## BaS (barium sulfide) (P6_3/mmc), (11-20) surface, 8.7 Å film
WC results
theoretical direct band gap: 1.990 eV
lab value: bulk BaS (phase not stated): smallest direct gap = 3.94 eV (2 K, at X)

## GaAl5N6 (P31m), neutral nitrogen vacancy (VN) (site 3 of 3), 36-atom cell
LDA results
net spin magnetisation per cell: 0.999 Bohr magnetons
largest atomic spin magnetic moment: 0.322 Bohr magnetons

## HfSn2S5Se, two-dimensional crystal
LDA results
VBM depth below vacuum: 6.28 eV

## CrI3 (chromium triiodide) (P3_112)
PBE+D3(BJ) results
largest atomic spin magnetic moment: 2.920 Bohr magnetons
lab value: CrI3 (R-3): ordered moment = 3 μB (for Cr, 4 K, neutron powder diffraction)

## (100)-oriented ordered W0.5Mo0.5N surface (Imm2), 5.7 Å film
rev-vdW-DF2 results
remark: doubtful
mean density of states in a window of roughly ±0.2 eV centred on E_F: 0.385 states/eV per atom

## dolomite CaMgC2O6, aluminum replacing carbon (AlC), 1 in 8
GGA-PBEsol results
net spin magnetisation per cell: 1 Bohr magnetons
largest atomic spin magnetic moment: 0.236 Bohr magnetons

## ordered W0.5Mo0.5S2 (Pm), neutral tungsten on the molybdenum site (WMo), 36-atom cell
PBE+D3(BJ) results
mean radial shift ⟨Δr⟩ of the defect's first neighbours (negative if inward): 0.001 Å
maximum atomic displacement in the host lattice: 0.006 Å

## ordered Hf0.5Ti0.5O2 (Pmc2_1), neutral oxygen vacancy (VO) (next to 2 Ti), 24-atom cell, from the pure elements
LDA results
remark: doubtful: it includes the strain energy of another functional's geometry
ΔE_f: 6.35 eV

## (11-20)-oriented Ge2SbAuTe5 surface (P3m1), 4.3 Å film
GGA-PBEsol results
VBM depth below vacuum: 4.34 eV

## VO2 (vanadium dioxide), thin film exposing the (100) face, about 11 Å thick, with S for the outermost O
PW91 results
mean density of states in a window of roughly ±0.2 eV centred on E_F: 0.452 states/eV per atom
spin polarisation of the electronic states near the Fermi level: 80.42 %
largest atomic spin magnetic moment: 1.256 Bohr magnetons

## CoNiSi4 (P4/mmm), (101) surface, 12.3 Å film
WC results
mean density of states in a window of roughly ±0.2 eV centred on E_F: 0.260 states/eV per atom

## (0001)-oriented Ba3GaN3 surface (P6_3/m), 14.2 Å film
GGA-PBEsol results
theoretical bandgap energy: 0.53 eV